TlGaTe2 (thallium gallium telluride) in #140, (101) facet, 5.3 Å slab by DFT (LDA) -> IP 5.06 eV
Ge4SeS3, 2D form by DFT-r2SCAN -> IP 4.39 eV
pilsenite (Bi4Te3) in R-3m, (11-20) surface, 8.9 Å film by DFT-PBE -> IP 4.16 eV
beryllium bismuth iodide (Be2BiI) in #156, (11-20) facet, 6.2 Å slab by DFT-PBE (remark: doubtful: the cells may differ in a second way, such as a distortion that only some of them made, so their differences needn't come from the stated change) -> IP 4.15 eV
BiSbI6 in #146, 2D form, 1L by HSE06@PBE -> IP 6.59 eV
zinc-blende BP in F-43m, (110) surface, 8.0 Å film by DFT-HSE06 -> IP 6.23 eV
Hg2SSe in P3m1, (11-20) surface, 4.3 Å film by DFT-PBE -> IP 5.62 eV
Sc2Ge2S5 in #164, 2D form, 1L by DFT-PBE -> IP 6.10 eV
epsilon-gallium selenide, 2D form, thickness of 4 layers by PBE+D3(BJ) -> IP 5.17 eV [experiment: GaSe (P-6m2): ionisation energy 5.4 eV (ultraviolet photoemission in ultrahigh vacuum)]
Pb5S4Se in I4/mmm, (100) surface, 8.3 Å film by RPBE -> IP 4.35 eV
BaBiO2Br in #107, (100) facet, 4.1 Å slab by DFT-PBE -> IP 5.49 eV
2H-tin disulfide, 2D form, thickness of 4 layers by r2SCAN+rVV10 -> IP 6.94 eV [experiment: SnS2 (P-3m1): ionisation energy 6.44 eV (single crystal, 300 K, slight surface contamination, possible band bending, XPS)]
alpha-platinum dioxide in #164, 2D form, thickness of 5 layers by DFT (LDA) -> IP 7.25 eV
Sc2O3 in R3m, (11-20) surface, 5.1 Å film by DFT-PBEsol -> IP 5.68 eV
zinc blende aluminum nitride, (110) facet, 7.7 Å slab by PBE+D3 -> IP 5.53 eV [experiment: AlN (P63mc): ionisation energy 9.5 eV (air-exposed epitaxial film, unchanged after sputter and anneal, synchrotron ARUPS)]
SiGe in Imm2, (010) surface, 11.9 Å film, hydrogen-capped by DFT-PBE -> IP 4.52 eV
zirconium titanium selenide (Zr3TiSe8) in #25, 2D form, thickness of 2 layers by HSE03 (remark: doubtful) -> IP 6.13 eV
rock salt strontium telluride, (110) facet, 9.4 Å slab by HSE06+D3(BJ) -> IP 4.71 eV
Pt2SSe3 in Cm, sheet, 2 layers by rev-vdW-DF2 (remark: doubtful) -> IP 5.54 eV
Ga3PAsSb in Imm2, (100) surface, 8.2 Å film by HSE06@PBE -> IP 4.99 eV
ScBiSb2Se6, substitutional Mn impurity at the Sc site (MnSc) in a sheet, 1 out of 4 by DFT-PBEsol (remark: doubtful) -> IP 5.61 eV
GeSiN2O in #8, (010) facet, 4.5 Å slab by PBE+D3 -> IP 6.29 eV
monoclinic indium germanate, (110) facet, 15.7 Å slab by DFT (LDA) -> IP 7.71 eV
Sn3CGe2 in #156, (11-20) facet, 8.3 Å slab by DFT-PBE -> IP 4.29 eV